Simulation summary

Task: estimate the DFT (LDA) result for Au2CdSiSeTe3 in P1, #1 (remark: doubtful: it includes the strain energy of another functional's geometry).
Answer: formation energy from the elements -0.02 eV atom⁻¹

Q: What does DFT (LDA) give for UCoGa in P-62m?
A: The net spin moment is 0.25 Bohr magnetons per atom.
In experiments on it, the saturation moment per atom is 0.2167 μB (spontaneous magnetization).

Q: What does r²SCAN-L give for MoPt3Cu2 in P4/mmm, #123 ((001) plane strained biaxially by +1%)?
A: The N(E) within ~0.2 eV of E_F is 0.637 states/eV per atom, the strain energy per atom is 2.574 meV/atom and the mean in-plane normal stress in the tension-positive convention is 1.928 GPa.

Task: estimate the DFT-r2SCAN result for InGaAlSb3 in P1, #1 (atomic ordering with P1 symmetry) (remark: doubtful: it includes the strain energy of another functional's geometry).
Answer: total energy with respect to the I4mm-ordered phase -0.051 meV/atom

Q: What does Hartree-Fock+SOC give for Cs2CaCd2S4 in C2/m, #12?
A: The average volume per atom is 33.3 Å³ per atom.

Q: What does HSE06+D3 give for C3H3BrO2 in Cmc2_1, #36 (under 1 GPa pressure)?
A: The onset of the high-absorption region (α ≥ 10/μm) is 4.093 eV, the reflectivity at 589 nm is 8.681 %, the refractive index at 589 nm is 1.835, the imaginary part of the refractive index at 589 nm is 0.000, the refractive index at 193 nm is 2.073 and the imaginary part of the refractive index at 193 nm is 0.163.

Q: What does DFT-r2SCAN give for 15R-silicon carbide in R3m, #160 (-0.8% [1-100] uniaxial strain)?
A: The calculated bandgap is 2.23 eV.
Experimentally, unstrained SiC (15R, R3m) has a band gap of 3.02 eV (0 K, indirect).

Task: estimate the DFT-HSE06 result for TiAg3 in P4/nmm.
Answer: calculated bandgap 0.00 eV

Q: What does HSEsol give for HgSe2 in Fm-3m?
A: The calculated bandgap is 0.00 eV.

Q: What does MACE-MPA-0 (machine-learned potential) give for Ni2CoSi in F-43m, #216?
A: The lowest q = 0 optical phonon frequency ν_opt (minus sign if imaginary) is 195.5 cm^-1.

Q: What does DFT-r2SCAN give for Li2RaGeSe4 in I-42m (-2.4% uniaxial strain along [100], other dimensions held)?
A: The calculated bandgap is 1.85 eV.

Task: estimate the DFT-r2SCAN result for hcp copper ((0001) plane strained biaxially by +3%).
Answer: N(E) within ~0.2 eV of E_F 0.306 states/eV per atom, ⟨v_F⟩ 10.09 10⁵ m/s, strain energy per atom 17.52 meV/atom and mean in-plane normal stress in the tension-positive convention 7.598 GPa

Q: What does DFT-PBEsol give for NaAgSe in Cmme, #67?
A: The mass per unit volume is 4.350 g cm⁻³, the average nearest-neighbor distance is 2.599 Å, the a-axis lattice constant is 6.944 Å, the b lattice parameter is 8.216 Å, the unit-cell parameter c is 5.615 Å and the Se-site bond length averaged over the 2 nearest neighbours is 2.449 Å.

Task: estimate the DFT-r2SCAN result for CoCrH6 in R-3.
Answer: maximum atom-resolved spin moment 3.107 μB and median ħω of optical transitions 2.911 eV

Task: estimate the PET-OMat-S (machine-learned potential) result for CuBeSe2 in I-42d (+1% uniaxial strain along [110], other dimensions held).
Answer: strain energy per atom 0.584 meV/atom and uniaxial tensile stress (negative in compression) 0.999 GPa

Task: estimate the PET-OMAD-S (machine-learned potential) result for Au5In4Bi in P3m1, #156.
Answer: C11 88.93 GPa, C12 87.23 GPa, C13 61.80 GPa, C33 93.94 GPa and C44 13.85 GPa

Q: What does DFT-PBEsol give for YSc2Pd3 in P4/mmm, #123 ((001) plane strained biaxially by +1.6%)?
A: The average volume per atom is 18.8 Å³ per atom.

Q: What does SevenNet-l3i5 (machine-learned potential) give for Li2Al2GeO6 in C2/m, #12?
A: The formation energy from the elements is -2.42 eV atom⁻¹.

Q: What does HSEsol give for Pb2Sn2STe3 in Pmmm?
A: The calculated bandgap is 0.00 eV.

Task: estimate the MACE-MPA-0 (machine-learned potential) result for PbHg3Te4 in P-43m, #215.
Answer: incompressibility 35 GPa

Task: estimate the HSEsol result for Mn5Fe in Cm, #8 ((100) plane strained biaxially by +1.6%).
Answer: calculated bandgap 0.00 eV

Task: estimate the DFT-PBEsol result for FeCoRuGe in P3m1 (P3m1 order with 33% unlike pairs).
Answer: average volume per atom 12.2 Å³ per atom

Q: What does DFT-HSE06 give for Y4Co4InGa in C2, #5 (ferromagnetic) (remark: doubtful)?
A: The average volume per atom is 20.9 Å³ per atom.

Task: estimate the PET-OMAD-S (machine-learned potential) result for La2CdSi2 in C2/m, #12.
Answer: average volume per atom 23.9 Å³ per atom